DFT results

Formula  Space group  Case  Method  Computed bandgap energy [eV]  observed
Ag2SiS3  P21/c  -  ωB97X  7.34  -
ordered Rb1.5KLi0.5Sb  R-3m  -  HSE06  1.15  -
dehydroxylated pyrophyllite (Al2Si4O11)  -  -  HSE06+D3  6.15  -
ordered In0.5Ga0.25Al0.25N  Amm2  -1% uniaxial strain along [100]  BLYP+D3(BJ)  0.97  -
LiCuAg3Zn4  Imm2  +1.5% biaxial strain in the (010) plane, other dimensions held  r2SCAN+SOC  0.00  -
Ag  Im-3m  at 7.5 GPa  PBEsol  0.00  Ag (Fm-3m) at ambient pressure: band gap 0 eV (a metal, no gap)
Ta2Se  P4/nmm  -3% biaxial strain in the (001) plane  HSE06+D3(BJ)  0.00  unstrained Ta2Se (P4/nmm): band gap 0 eV (a metal, no gap)
SiO2  I41/amd  +1% uniaxial strain along [100]  DD-RSH-CAM  11.80  unstrained SiO2 (phase not stated): band gap 9.0 eV (indirect)
Hf3Fe4Ga  R-3m  -  vdW-DF2  0.00  -
Re5Si  Cmmm  -  AM05  0.00  -
In2Al3N4P  I-4m2  on the lattice of Ga2Al3N4P  TM  0.00  -
WC-type MoP  -  +2% biaxial strain in the (11-20) plane, other dimensions held  r2SCAN  0.00  unstrained MoP (P-6m2): band gap 0 eV (a metal, no gap)
Fe2Pt5Zn  I4/mmm  spins ferromagnetic  HSE12  0.00  -
AlB2N3  P63/m  -  evGW0@r2SCAN  4.63  -
HfSn2ZrS8  C2/m  -  HSE06  1.21  -
Pb5CdSe3Te3  P3m1  -4.5% biaxial strain in the (11-20) plane, other dimensions held  r2SCAN  0.56  -
H3CdSBr3  P1  on the lattice of H3CdSI3  HSE06+D3(BJ)  3.88  -
ordered MgS0.25Se0.5Te0.25  I-42m  -  HSE06  3.38  -
Ta2O5  C2/m  at 12 GPa  TPSSh  3.12  Ta2O5 (Amm2) at ambient pressure: band gap 4.0 eV (powder, diffuse reflectance)
InSiTe3  -  sheet, +1.5% biaxial strain in its plane  HSE06  1.48  -
C4H7I2NS2  Cc  -  r2SCAN  2.48  -
BiS2  C2/m  -  HSE06  1.85  optical gap 1.1 eV (at an unstated temperature, by UV-Vis-NIR spectroscopy)
ordered Fe3Sn0.5Si0.5  P4/mmm  spins alternating (100) planes  r2SCAN  0.00  -
C9H8ClNO3  P-1  -  evGW0@r2SCAN  6.01  -
C18H10F3NO6S4  P-1  -  LDA  0.87  -
Ni2CuAuSe8  C2/m  -  vdW-DF-C09  0.00  -
CsSn2Br5  I4/mcm  -1.5% uniaxial strain along [110]  HSE06  3.18  unstrained CsSn2Br5 (I4/mcm): optical gap 3.3 eV (powder, diffuse reflectance)
Co3Pt3NiSn  Amm2  -  PBEsol  0.00  -
ordered Ga0.4Al0.6N  I4/mmm  -  r2SCAN  2.60  Ga0.4Al0.6N (alloy, wurtzite, P63mc): band gap 4.72 eV (film, 295 K, optical transmission)
Zr4Si4Te2SeS  Ama2  -  TASK  0.00  -
ordered In3P0.5Sb1.5Bi  Cm  -  r2SCAN  0.00  -
NbTiW4CN5  Pm  -  HSE06  0.00  -